First-principles data

MgCd3Se4 [Amm2], -3% uniaxial strain along [100] | GGA-PBE | hole effective mass mh* harmonically averaged over directions: 0.224 m0 | elastic strain energy: 3.703 meV atom⁻¹ | stress along the uniaxial loading direction (positive for tension): -1.340 GPa
wurtzite GaN, +3% isotropic strain within the (11-20) plane | GFN1-xTB (tight binding) (remark: without LO-TO splitting) | ω_max(Γ): 424 cm⁻¹ [experimental value: unstrained GaN (P63mc): highest zone-centre phonon 692 cm⁻¹ (300 K, inelastic x-ray scattering)]
Sn3SeTe2 [P-3m1], at 1 GPa | GGA-PBE | lattice parameter a: 4.410 Å | c-axis lattice parameter: 10.78 Å | calculated density: 6.318 g/cm³ | mean nearest-neighbour (NN) spacing: 3.094 Å | mean Sn-site bond distance (CN = 6): 3.117 Å
zinc-blende InN | GGA-PBE | average volume per atom: 16.3 Å³ per atom [experimental value: InN (P63mc): volume 15.39 Å³/atom (diffraction)]
33R-SiC [R3m], -1% uniaxial strain along [1-100] | GGA-PBE | average volume per atom: 10.4 Å³ per atom [experimental value: unstrained SiC (P3m1): volume 10.34 Å³/atom (diffraction)]
ZnCu2Ni [P4/mmm], +1.6% isotropic strain within the (001) plane | CHGNet 0.3.0 (machine-learned potential) | elastic strain energy: 1.890 meV atom⁻¹ | average in-plane normal stress (+ tensile, − compressive): 1.383 GPa
GaAlBaO3H2 [P-62c] | SevenNet-0 (machine-learned potential) (remark: without LO-TO splitting) | ω_max(Γ): 1144 cm⁻¹
AlB2As3 [P-6m2], under 6 GPa pressure | DFT-LDA | average DOS within approximately ±0.4 eV of the Fermi level: 0.255 states/eV per atom
Al3PAsSb [P3m1] | r²SCAN | lattice parameter a: 4.079 Å | c-axis lattice parameter: 10.04 Å | calculated density: 3.542 g/cm³ | mean nearest-neighbour (NN) spacing: 2.454 Å | min. Al–1NN distance: 2.370 Å | longest Al–neighbour distance in the first coordination sphere: 2.658 Å
rutile MgF2 [P42/mnm], -0.5% isotropic strain within the (001) plane | PBE+D3(BJ) | calculated min. direct gap: 7.023 eV [experimental value: unstrained MgF2 (P42/mnm): band gap 12.2 eV]
GeHf2O6 [C222], at 0.5 GPa | GGA-PBE (remark: doubtful) | hole effective mass mh* harmonically averaged over directions: 2.810 m0
ordered CoGa0.5Al0.5 [P4/mmm], +2% isotropic strain within the (110) plane | GGA-PBE | average volume per atom: 12.2 Å³ per atom
ordered Hg0.2Zn0.8S0.6Se0.4 [Cm], +2% isotropic strain within the (0001) plane | GGA-PBEsol (remark: doubtful: the gap is so narrow that the bands may be inverted) | me*: 0.07 m0
HfZrTiN3 [Imm2], +1.5% uniaxial strain along [100], other dimensions held | GGA-PBEsol | mean nearest-neighbour (NN) spacing: 2.204 Å | min. N–1NN distance: 2.196 Å | longest N–neighbour distance in the first coordination sphere: 2.294 Å
TiBi2SrO6 [R32] | BLYP | average volume per atom: 17.9 Å³ per atom
HfZr2SnS8 [C2/m], -3% biaxial strain in the (001) plane | GGA-PBE | average volume per atom: 22.9 Å³ per atom